Computed values

When WV3O8 in P2/m is calculated with PBEsol, the volume per atom is 10.1 Å³ per atom.
We ran vdW-DF3-opt1 on TaRh in P4/nmm and found that its lowest zone-center optical phonon frequency (negative if imaginary) is 117.7 cm^-1.
When RbKMnF6 in F-43m (spins tetrahedral) is calculated with Hartree-Fock (remark: doubtful: the k-mesh, or the interpolation on it, may be too coarse), the energy relative to the ferromagnetically initialized state is -0.259 meV per Mn atom.
We ran PET-OMat-S (machine-learned potential) on Pt4Au2Ag3 in C2/m and found that its lowest zone-center optical phonon frequency (negative if imaginary) is 54.15 cm^-1.
When Pb4MgSe4Te in R3m is calculated with PET-OMAD-S (machine-learned potential) (remark: without LO-TO splitting), the ω_max(Γ) is 222 cm^-1.
We ran r2SCAN on AuAg8 in I4/mmm (+1% biaxial strain in the (001) plane) and found that its D(E) averaged from about 0.2 eV below to about 0.2 eV above EF is 0.257 states/eV per atom, its strain energy is 0.780 meV/atom and its average in-plane normal stress (+ tensile, − compressive) is 0.864 GPa.
In the lab, TiCu (P4/mmm) shows a volume of 14.08 Å³/atom (diffraction). We ran PBEsol on CsCl-type TiCu and found that its volume per atom is 14.1 Å³ per atom.
When CrV2MoN4 in P3m1 (P3m1 order with 4% unlike pairs) is calculated with TPSS (remark: doubtful: it includes the strain energy of another functional's geometry), the relative energy taking the P3m1 atomic ordering with 9% unlike-species pairs as zero is -22.69 meV/atom.
We ran HSE06 on Co3PtAl2 in Cm (remark: doubtful) and found that its formation energy from the elements is -0.51 eV atom⁻¹.
When LaYbH2O4 in Pm is calculated with PBEsol (remark: 4f levels left out), the median ħω of optical transitions is 9.456 eV.
When AsS in P63mc is calculated with mBEEF, the mean magnitude of the group velocity on the Fermi surface is 3.601 10⁵ m/s.
When ordered SnS0.4Se0.4Te0.2 in R3m (at 0.5 GPa) is calculated with SevenNet-0 (machine-learned potential), the volume per atom is 27.8 Å³ per atom.
We ran PBEsol on SrLaScO4 in I4mm and found that its lowest zone-center optical phonon frequency (negative if imaginary) is -65.62 cm^-1, its direction-averaged optical dielectric constant is 4.703, its static refractive index n(0) averaged over directions is 2.169 and its optical birefringence (extraordinary minus ordinary) is 0.036.
We ran HSE06 on ordered Rb0.5Na0.5PbSb in P3m1 and found that its lattice constant a is 4.562 Å, its c lattice constant is 12.28 Å, its mass density is 5.749 g/cc and its mean NN distance is 3.140 Å.
We ran PBEsol on FePd4Zn in P4/mmm (+2.4% shear strain between [110] and [001]) (remark: not the ground state) and found that its D(E) averaged from about 0.4 eV below to about 0.4 eV above EF is 0.740 states/eV per atom, its maximum atom-resolved spin moment is 3.075 Bohr magnetons, its strain energy is 2.539 meV/atom and its shear stress τ is 2.426 GPa.
When unstrained CuAlO2 (delafossite 3R, R-3m) is measured, the hole mass is 0.6 m_e (single crystal, in the basal plane, 300 K, ARPES). When 2H-CuAlO2 in P63/mmc (+2.4% uniaxial strain along [11-20]) is calculated with LDA (remark: doubtful), the direction-averaged hole mass mh (harmonic mean) is 5.771 m_0.
We ran PET-OMat-S+D3(BJ) (machine-learned potential) on LiVPtHg in F-43m (on the lattice of LiVPtZn) and found that its bulk modulus is 291 GPa.
Experiment gives ZrGe2 (Cmcm) a volume of 17.78 Å³/atom (diffraction). We ran OFR2 on ZrGe2 in P6/mmm and found that its volume per atom is 18.7 Å³ per atom.
When Li5PO in P4/mmm is calculated with LDA, the volume per atom is 10.7 Å³ per atom.
When Hf2Te in C2/m (+1% biaxial strain in the (001) plane) is calculated with r²SCAN+SOC, the D(E) averaged from about 0.4 eV below to about 0.4 eV above EF is 0.671 states/eV per atom.
We ran AM05 on Ti3Co2Cu2 in I4/mmm and found that its net magnetic moment μ is 0.08 μ_B/atom.
When K2BaMnV2O8 in P-3m1 is calculated with r2SCAN, the formation energy from the elements is -2.70 eV atom⁻¹.
When unstrained In2Ge2O7 (C2/m) is measured, the band gap is 4.43 eV. We ran PBE0 on pyrochlore In2Ge2O7 (-0.75% biaxial strain in the (111) plane) and found that its calculated Eg is 3.95 eV.
When Pd3Ni3Ag2AuSn6 in R3 (-2% biaxial strain in the (10-10) plane) is calculated with PET-OMAD-S (machine-learned potential), the volume per atom is 17.3 Å³ per atom.